Calculations on MnAu₃Ga (P2₁/m) with r2SCAN+rVV10 yield a magnetic moment of 0.87 μB/atom.
Calculations on Nb6NiAu (Pm-3) with SevenNet-l3i5 (machine-learned potential) yield a longitudinal sound speed in the polycrystalline material of 5.106 km s⁻¹, a vt (polycrystal) of 2.202 km s⁻¹ and a θD^el of 285.7 K.
With r2SCAN+rVV10, we obtain for TaS2 (R3m) (at 6 GPa) a near-Fermi-level density of states (DOS, window half-width ≈ 0.2 eV) of 0.710 states/eV per atom and a mean magnitude of the group velocity on the Fermi surface of 2.946 10⁵ m/s.
Calculations on Lu₆P₂SbAs₃ (Cm) with r2SCAN+D3(BJ)-ATM yield a near-Fermi-level density of states (DOS, window half-width ≈ 0.4 eV) of 0.117 states/eV per atom.
With r2SCAN+D3(BJ), we obtain for CF5NS2 (P-1) (at 6 GPa) a calculated minimum vertical band gap of 3.296 eV.
Calculations on ScCuSO (R3m) with RPA@r2SCAN (remark: doubtful: it includes the strain energy of another functional's geometry) yield a ΔEf of -1.97 eV/atom.
Calculations on Hf₃Fe₄Al (R3̄m) with vdW-DF2 yield a cell volume per atom of 15.3 Å^3/atom.
Calculations on Cs2CdGeTe4 (I-42m) with evGW0@PBEsol yield a calculated minimum vertical band gap of 2.460 eV.
Calculations on PtNi4Al5 (P4/m) (-2% biaxial strain in the (001) plane) with DFT (r2SCAN) yield an a-axis length of 6.372 Å, a c-axis length of 3.000 Å, a mass density of 7.699 g/cm^3, a mean distance to the closest neighbouring atom of 2.485 Å, a shortest bond length from Al to its first coordination sphere of 2.469 Å and a distance from Al to its farthest first-shell neighbor of 3.000 Å.
With GW (G₀W₀@r2SCAN), we obtain for Ag₄Ge₂S₄TeSe (Cm) ((001) biaxial strain, ε = +1%) a calculated minimum vertical band gap of 1.296 eV.
With hybrid DFT (HSE06), we obtain for VRh₂ (I4/mmm) a lowest q = 0 optical phonon frequency ν_opt (minus sign if imaginary) of 109.2 cm⁻¹.
Calculations on C₆H₄BCl₃N₂Se (C2/m) (pressurized to 1.5 GPa) with PET-OMAD-S+D3(BJ) (machine-learned potential) yield a cell volume per atom of 12.2 Å^3/atom. Experimentally, C6H4BCl3N2Se (C2/m) at ambient pressure has a volume of 14.43 Å³/atom (296 K, diffraction).